First-principles data

Formula; Symmetry; System; Method; Volume [Å³/atom]; measured
hexagonal MnPtGa; -; -; r²SCAN; 15.1; volume = 15.08 Å³/atom (diffraction)
MnSiO3; C2/c; -; r²SCAN; 11.6; MnSiO3 (P-1): volume = 11.60 Å³/atom (diffraction)
Sr3Ga2O6; No. 139; -; PBE0; 13.6; -
Na2PdS2; No. 36; -; r²SCAN+rVV10; 19.5; -
zincblende ScP; -; -; r²SCAN; 26.0; ScP (Fm-3m): volume = 18.74 Å³/atom (diffraction)
C3S2; Cmce; -; r²SCAN+rVV10; 20.4; -
MgNi4O6; No. 63; -; r²SCAN; 9.1; -
CaZnSn; No. 194; -; r²SCAN+rVV10; 24.6; CaZnSn (P63mc): volume = 23.86 Å³/atom (diffraction)
Ti5Al2C3; R-3m; -; GGA-PBEsol; 12.9; -
CuCd24Zn7O32; No. 8; -; r²SCAN; 15.0; -
Sc3SiSe2; No. 15; -; r²SCAN; 20.5; -
Ho8IrCu8Pb7; Fmm2; no spin; r²SCAN; 21.6; -